Tl5Br4I [I4/mmm]
functional: DFT (r2SCAN)
calculated VBM–CBM gap: 2.1 eV

In4IrSc5(110) [P4/mmm], 6.7-Å-thick slab
functional: hybrid DFT (HSE06)
calculated VBM–CBM gap: 0.0 eV

PdPtZr6 [Pm-3]
functional: r²SCAN+rVV10
near-Fermi-level density of states (DOS, window half-width ≈ 0.4 eV): 1.047 states/eV per atom

CoPuC2(010) [Amm2], 9.0-Å-thick slab
functional: DFT (PBEsol)
remark: doubtful
near-Fermi-level density of states (DOS, window half-width ≈ 0.2 eV): 1.825 states/eV per atom
spin polarization P close to the Fermi level: 89.96 %
highest spin moment of any atom: 4.553 μB

Al4GaN5(100) [I-4], 13.9-Å-thick slab
functional: DFT (r2SCAN)
calculated smallest direct gap: 1.270 eV

TaNbCo [Fmmm], Ir substituting for Co, 1 in 12
functional: r²SCAN+rVV10
near-Fermi-level density of states (DOS, window half-width ≈ 0.4 eV): 0.888 states/eV per atom

Ni2YMgSi2(10-10) [P-3m1], 13.9-Å-thick slab
functional: DFT (PBEsol)
surface energy σ: 2.2 J/m²

Mo3Sb [Pm-3n]
functional: DFT (PBEsol)
near-Fermi-level density of states (DOS, window half-width ≈ 0.4 eV): 0.699 states/eV per atom
G_VRH: 103.2 GPa
aggregate Young's modulus Y (VRH): 270.6 GPa
c11: 414.2 GPa
c12: 150.5 GPa
c44: 87.56 GPa

Ti2MoGe2 [P4/mbm]
functional: DFT (r2SCAN)
near-Fermi-level density of states (DOS, window half-width ≈ 0.2 eV): 0.359 states/eV per atom

Pt2ZrS6 [C2/m], nanosheet, 1 layer thick
functional: HSE06+D3
calculated smallest direct gap: 2.165 eV

molybdenum tetrabromide (MoBr4) [C2/m], substitutional Cl impurity at the Br site (ClBr) (site 1 of 3), substitution level 1/24
functional: PBEsol+DMFT
remark: doubtful: the cells may differ in a second way, such as a distortion that only some of them made, so their differences needn't come from the stated change
largest paramagnetic-state d-shell local moment at long times: 0.883 μB
maximum instantaneous local moment of a d shell: 1.905 μB

Cr5V(010) [Cmmm], 18.0-Å-thick slab
functional: r²SCAN+rVV10
near-Fermi-level density of states (DOS, window half-width ≈ 0.2 eV): 0.644 states/eV per atom

Au3In2Bi2 [C2/m]
functional: DFT (PBEsol)
average volume per atom: 24 Å3/atom

IrRh2Co2Ni3 [Fmmm]
functional: BEEF-vdW
near-Fermi-level density of states (DOS, window half-width ≈ 0.4 eV): 1.377 states/eV per atom
spin polarization P close to the Fermi level: -31.97 %
highest spin moment of any atom: 1.735 μB

GaCrSe3 [Cmc21]
functional: r²SCAN+rVV10
average volume per atom: 22 Å3/atom
experiment: GaCrSe3 (Pnma): volume = 23.41 Å³/atom (diffraction)

Ba2AgZn3 [Fmmm], Li substituting for Ag, 1 in 4
functional: DFT (PBEsol)
substitutional energy: 0.6 eV

Ir2As2TeSe [P21]
functional: SCAN0
median ħω of optical transitions: 5.577 eV

La3Pd2Ag [R-3c]
functional: DFT (r2SCAN)
unit cell dimension a: 7.778 angstrom
lattice parameter c: 19.65 angstrom

PdPtMo, (110)-oriented slab, ≈11-Å-thick layer with the outermost Pd substituted by Au, indices in the ordered crystal's lattice basis
functional: DFT-LDA
near-Fermi-level density of states (DOS, window half-width ≈ 0.2 eV): 0.720 states/eV per atom

CuBC4N4 [P-43m], Sc substituting for Cu, 1 in 4
functional: r²SCAN+rVV10
net spin magnetic moment per cell: 2 μB
highest spin moment of any atom: 0.538 μB

CuHoS2 [Pnma]
functional: DFT (PBEsol)
remark: not the ground state
unit cell dimension a: 13.34 angstrom
cell parameter along the b axis: 3.883 angstrom
lattice parameter c: 6.127 angstrom
D_calc: 6.125 g/cc
mean NN distance: 2.371 angstrom
closest atom–atom distance: 2.261 angstrom
experiment: a = 13.368, b = 3.966, c = 6.267 Å (diffraction, on the paper's own axes)

La2AsSb(11-20) [P63/mmc], 11.0-Å-thick slab
functional: MACE-MPA-0 (machine-learned potential)
surface energy σ: 0.9 J/m²

Al5In2P2As5 [Cm], neutral missing P atom (VP) (next to 4 Al), periodic cell with 42 atoms
functional: SOGGA
remark: doubtful
net spin magnetic moment per cell: 0.497 μB
highest spin moment of any atom: 0.035 μB

TiW2NbO8 [Cmm2], (010) surface, 6.9 Å film
functional: DFT (r2SCAN)
mean NN distance: 1.908 angstrom
separation of the film's two opposite outermost atomic planes: 7.059 angstrom
closest atom–atom distance: 1.788 angstrom